Calculated properties

Ti3O5 (space group C2/m), (001) face; RPBE; Ead of H using RPBE: 0.357 eV
AlSbSe3 (space group Cmc2_1), (010) face; r²SCAN (remark: on (010), nearest to Al and Se); dissociative adsorption barrier of gas-phase H2 (r2SCAN): 1.982 eV
LuAlO3 (space group Pnma); r2SCAN+rVV10; rigidity modulus: 131 GPa; Young's modulus E: 329 GPa
K3Au3Tl2 (space group Cmcm); r²SCAN; incompressibility: 26 GPa
YMg2Pt (space group Cmcm), (010) face; r²SCAN; work function φ: 2.91 eV
MgZr2Be2 (space group P4/mbm); r²SCAN; volume per atom: 16.9 Å³/atom
CaZn(CO3)2 (space group R-3); r2SCAN+rVV10; elongation of the Wulff polyhedron: 1; flatness of the minimum-surface-energy crystal shape: 1.3; dominant facet family's share of the equilibrium crystal shape (ECS) area: 76 %; Wulff-averaged surface energy: 0.69 J m⁻²; 5 nm particle formation energy: -1.986 eV atom⁻¹; sphericity of the equilibrium crystal shape: 0.88
monoclinic Y2O3 (space group C2/m); r²SCAN; elongation of the Wulff polyhedron: 1.03; flatness of the minimum-surface-energy crystal shape: 1.275; dominant facet family's share of the equilibrium crystal shape (ECS) area: 27 %; Wulff-averaged surface energy: 1.10 J m⁻²; 5 nm particle formation energy: -3.710 eV atom⁻¹; sphericity of the equilibrium crystal shape: 0.88 [measured: mean surface energy 2.78 J/m² (monoclinic, surface enthalpy)]
B13C2 (space group R-3m); r²SCAN; incompressibility: 229 GPa [measured: bulk modulus 239 GPa (trigonal boron carbide, ordered, single crystal, 293 K, single-crystal XRD in diamond anvil cell)]
YAlSe3 (space group Pm); QSGW with the vertex; vertex-corrected QSGW band gap: 3.29 eV; minimum direct band gap from QSGW with vertex corrections: 3.35 eV
CdGa2SnAs4 (space group I-42m); r²SCAN; E_f: -0.30 eV atom⁻¹
YMoC2 (space group Pnma), (001) surface; r²SCAN; surface energy per unit area: 1.77 J m⁻²
HfTa5Mo6 (space group Immm), dilute Ca solute; r²SCAN; enthalpy of solution of Ca: 3.36 eV; enthalpy of solution of Ca at saturation: 3.36 eV; Ca solute misfit volume ΔV: 8.9 Å3
Y3Pt (space group Pnma); PBEsol; rigidity modulus: 20 GPa; Young's modulus E: 53 GPa
LiBaLuS3 (space group C2/m); r²SCAN; rigidity modulus: 36 GPa; Young's modulus E: 89 GPa
MgTa2O6 (space group P4_2/mnm), point defect W_Ta; the study of a defect in HSE06 (in r2SCAN's lattice); acceptor transition level of the defect above the valence band maximum (HSE06): 3.58 eV; HSE06 ionization energy of the deepest defect level, measured from the nearer band edge: 1.33 eV; dopant donor ionisation energy from the conduction-band edge calculated with HSE06: 1.33 eV